* ZrHfRu2 in P4/mmm, on the lattice of ZrTaRu2: optB86b-vdW DOS within ~0.2 eV of EF 0.358 states/eV per atom, average vF 5.048 10⁵ m/s
* ZnLa3O in Pm-3m, on the lattice of MgLa3O: PBEsol+SOC (remark: doubtful) DOS within ~0.2 eV of EF 0.732 states/eV per atom
* Ga2Al3P3Sb2 in R3m: GGA-PBEsol (remark: without LO-TO splitting) highest optical phonon frequency at Γ 429 cm^-1
* InGaPSb in P3m1, -3% biaxial strain in the (0001) plane: GGA-PBEsol mean atomic volume 25.9 Å3/atom
* ε-TaN in P-62m: PET-OMat-S (machine-learned potential) mean atomic volume 11.6 Å3/atom; vs experimental value: volume 11.34 Å³/atom (diffraction)
* NbRh in P4/mmm, +1.6% biaxial strain in the (100) plane, other dimensions held: r2SCAN meta-GGA DOS within ~0.2 eV of EF 0.823 states/eV per atom, average vF 6.119 10⁵ m/s, total energy per atom referenced to zero strain 13.39 meV atom⁻¹, average in-plane normal stress (+ tensile, − compressive) 8.283 GPa
* CaAuAs in P-6m2, +3% uniaxial strain along [1-100]: r2SCAN meta-GGA cell length a 4.441 Å, unit-cell parameter c 4.135 Å, ρ 7.519 g/cc, average nearest-neighbor distance ⟨dNN⟩ 2.758 Å, minimum first-shell distance around Au 2.526 Å, largest Au–ligand distance in the first coordination shell 2.539 Å
* V3Ru in Pm-3n: r2SCAN meta-GGA (remark: without LO-TO splitting) highest optical phonon frequency at Γ 351 cm^-1
* Co7Al2 in P-3m1: PET-OMat-S (machine-learned potential) G_VRH 61.56 GPa, aggregate Young's modulus Y (VRH) 165.6 GPa, c11 313.4 GPa, c12 132.2 GPa, c13 91.53 GPa, c33 345.9 GPa
* HfNb2N3 in P-6m2: r2SCAN meta-GGA intrinsic resistivity at 300 K 45.4 μΩ cm
* Cu2SiS2Te in Imm2, at 12 GPa: r2SCAN+D3(BJ)-ATM+SOC mean atomic volume 17.7 Å3/atom
* famatinite Cu3SbS4 in I-42m: DFT-LDA (remark: doubtful: it includes the strain energy of another functional's geometry) E_form -0.33 eV atom⁻¹; vs experimental value: formation enthalpy -200 kJ/mol (298 K, EMF)
* SrPt3Si2 in P6/mmm: TM mean atomic volume 17.3 Å3/atom
* Ti3Au2Ga in P4/mmm: r2SCAN meta-GGA intrinsic resistivity at 300 K 28.2 μΩ cm
* Ta2GaC in R3m: GGA-PBEsol incompressibility 213 GPa
* Ca3Sb2S4Te2 in R-3m, -0.75% biaxial strain in the (0001) plane: rVV10 (remark: without LO-TO splitting) highest optical phonon frequency at Γ 305 cm^-1